First-principles data

cubic GaSb was studied in DFT-LDA, where its Vickers hardness predicted by an empirical model equals 5.202 GPa, its isotropic aggregate VP equals 4.212 km s⁻¹, its vt (polycrystal) equals 2.454 km s⁻¹ and its elastic-constant Debye temperature TD equals 267.6 K. As measured, it has a Vickers hardness of 3.9 GPa, a longitudinal speed of sound of 4.3 km/s, a transverse speed of sound of 2.52 km/s and a Debye temperature of 266 K (zincblende, 300 K).
ordered GaSb0.25As0.75 in No. 215 was studied in GGA-PBEsol (remark: doubtful), where its Vickers hardness predicted by an empirical model equals 3.754 GPa, its isotropic aggregate VP equals 4.199 km s⁻¹, its vt (polycrystal) equals 2.150 km s⁻¹ and its elastic-constant Debye temperature TD equals 248.1 K.
diamond-cubic Ge was studied in MACE-MPA-0 (machine-learned potential), where its Vickers hardness predicted by an empirical model equals 6.477 GPa, its isotropic aggregate VP equals 5.042 km s⁻¹, its vt (polycrystal) equals 2.884 km s⁻¹ and its elastic-constant Debye temperature TD equals 333.6 K. Experiment gives it a Knoop hardness of 800 kgf/mm² (diamond, 298 K), a longitudinal speed of sound of 5.32 km/s, a transverse speed of sound of 3.18 km/s (298 K, quasi-isotropic) and a Debye temperature of 374 K.
Within GFN1-xTB (tight binding), AlAs in No. 205 is found to have a Vickers hardness predicted by an empirical model of 5.327 GPa, an isotropic aggregate VP of 5.108 km s⁻¹, a vt (polycrystal) of 2.843 km s⁻¹ and an elastic-constant Debye temperature TD of 350.9 K. Measurements on AlAs (F-43m) find a longitudinal speed of sound of 5.7 km/s (approximate, derived from GaAs/AlAs superlattice line frequencies with elastic model, along growth axis, Raman folded acoustic phonons). Measurements on AlAs (sphalerite, F-43m) find a microindentation hardness of 5 GPa (50 g load) and a Debye temperature of 417 K.
Within PBE+D3(BJ), zinc-blende InSb in F-43m is found to have a Vickers hardness predicted by an empirical model of 3.033 GPa, an isotropic aggregate VP of 3.504 km s⁻¹, a vt (polycrystal) of 1.882 km s⁻¹ and an elastic-constant Debye temperature TD of 191.9 K. Experimentally, it has a Vickers hardness of 220 kgf/mm² (sphalerite, square pyramid, H50), a longitudinal speed of sound of 3.7 km/s, a transverse speed of sound of 1.91 km/s (293 K) and a Debye temperature of 202 K.
Within vdW-DF-cx, B3InSb4 in No. 215 (remark: doubtful) is found to have a Vickers hardness predicted by an empirical model of 6.201 GPa, an isotropic aggregate VP of 4.740 km s⁻¹, a vt (polycrystal) of 2.637 km s⁻¹ and an elastic-constant Debye temperature TD of 310.7 K.
zinc-blende AlSb was studied in PET-OMAD-S (machine-learned potential), where its Vickers hardness predicted by an empirical model equals 4.441 GPa, its isotropic aggregate VP equals 4.525 km s⁻¹, its vt (polycrystal) equals 2.635 km s⁻¹ and its elastic-constant Debye temperature TD equals 282.7 K. In the lab, AlSb (F-43m) shows a Knoop hardness of 4 GPa, a longitudinal speed of sound of 4.91 km/s, a transverse speed of sound of 2.84 km/s and a Debye temperature of 292 K.
c-Si was studied in MACE-MPA-0 (machine-learned potential), where its Vickers hardness predicted by an empirical model equals 7.427 GPa, its isotropic aggregate VP equals 8.158 km s⁻¹, its vt (polycrystal) equals 4.642 km s⁻¹ and its elastic-constant Debye temperature TD equals 562.0 K. Measurements on Si (Fd-3m) find a microindentation hardness of 1150 kgf/mm², a longitudinal speed of sound of 8430 m/s, a transverse speed of sound of 5.84 km/s (approximate) and a Debye temperature of 645 K (compiled low-temperature limit).
cubic GaN was studied in GFN1-xTB (tight binding), where its Vickers hardness predicted by an empirical model equals 8.224 GPa, its isotropic aggregate VP equals 5.618 km s⁻¹, its vt (polycrystal) equals 3.180 km s⁻¹ and its elastic-constant Debye temperature TD equals 448.9 K. In experiments on it, the Knoop hardness is 1830 kgf/mm² (zincblende). In experiments on GaN (P63mc), the longitudinal speed of sound is 7.8 km/s (from the single-crystal elastic constants) and the transverse speed of sound is 4.444 km/s (single crystal, average of measured single-crystal elastic constants). In experiments on GaN (wurtzite, P63mc), the Debye temperature is 636 K (0 K, from elastic constants, derived from measured elastic constants).
Within GFN1-xTB (tight binding), zinc-blende AlP is found to have a Vickers hardness predicted by an empirical model of 5.721 GPa, an isotropic aggregate VP of 7.316 km s⁻¹, a vt (polycrystal) of 4.115 km s⁻¹ and an elastic-constant Debye temperature TD of 490.2 K. In experiments on it, the Knoop hardness is 500 kgf/mm² (zincblende) and the Debye temperature is 687 K (300 K).
alpha-Sn in No. 227 was studied in GGA-PBEsol, where its Vickers hardness predicted by an empirical model equals 3.398 GPa, its isotropic aggregate VP equals 3.574 km s⁻¹, its vt (polycrystal) equals 1.990 km s⁻¹ and its elastic-constant Debye temperature TD equals 202.3 K. In the lab, Sn (Fd-3m) shows a Debye temperature of 210 K (gray, calorimetric, low-temperature limit). In the lab, Sn (I41/amd) shows a Vickers hardness of 5 kgf/mm² (typical value) and a transverse speed of sound of 1.67 km/s (293 K, isotropic solid). In the lab, Sn (phase not stated) shows a longitudinal speed of sound of 3.32 km/s (bulk (plate) velocity).
Within DFT-LDA, Sn5Ge3 in P-43m is found to have a Vickers hardness predicted by an empirical model of 5.043 GPa, an isotropic aggregate VP of 4.064 km s⁻¹, a vt (polycrystal) of 2.385 km s⁻¹ and an elastic-constant Debye temperature TD of 257.1 K.
ordered In0.75Ga0.25Sb in No. 215 was studied in GGA-PBE (remark: doubtful), where its Vickers hardness predicted by an empirical model equals 2.240 GPa, its isotropic aggregate VP equals 3.291 km s⁻¹, its vt (polycrystal) equals 1.663 km s⁻¹ and its elastic-constant Debye temperature TD equals 169.9 K.
3C-GaP was studied in PET-OMAD-S (machine-learned potential), where its Vickers hardness predicted by an empirical model equals 6.795 GPa, its isotropic aggregate VP equals 5.769 km s⁻¹, its vt (polycrystal) equals 3.289 km s⁻¹ and its elastic-constant Debye temperature TD equals 400.3 K. Experimentally, GaP (F-43m) has a Vickers hardness of 960 kgf/mm², or 9.41 GPa (zincblende, single crystal, microhardness, square-based pyramid), a longitudinal speed of sound of 6.3 km/s, a transverse speed of sound of 3.75 km/s and a Debye temperature of 445 K (cubic, 300 K).
Within GGA-PBE, C3GeSn4 in No. 215 is found to have a Vickers hardness predicted by an empirical model of 8.202 GPa, an isotropic aggregate VP of 5.102 km s⁻¹, a vt (polycrystal) of 2.951 km s⁻¹ and an elastic-constant Debye temperature TD of 362.8 K.
C3Ge5 in No. 215 was studied in SCAN (remark: doubtful), where its Vickers hardness predicted by an empirical model equals 14.24 GPa, its isotropic aggregate VP equals 6.793 km s⁻¹, its vt (polycrystal) equals 4.069 km s⁻¹ and its elastic-constant Debye temperature TD equals 549.1 K.